BaZn3Al2 (space group Cmmm, #65) by r2SCAN => cell volume per atom 20.3 Å^3/atom
Bh-ordered CoPt by r2SCAN => cell volume per atom 13.4 Å^3/atom; vs experimental value: CoPt (P4/mmm): volume = 13.34 Å³/atom (diffraction)
Ga2TiO5 (space group Cmcm) by r2SCANh => cell volume per atom 11.0 Å^3/atom
Sr5Ni8Co10O36 (space group P-1, #2) by r2SCAN+U => cell volume per atom 12.0 Å^3/atom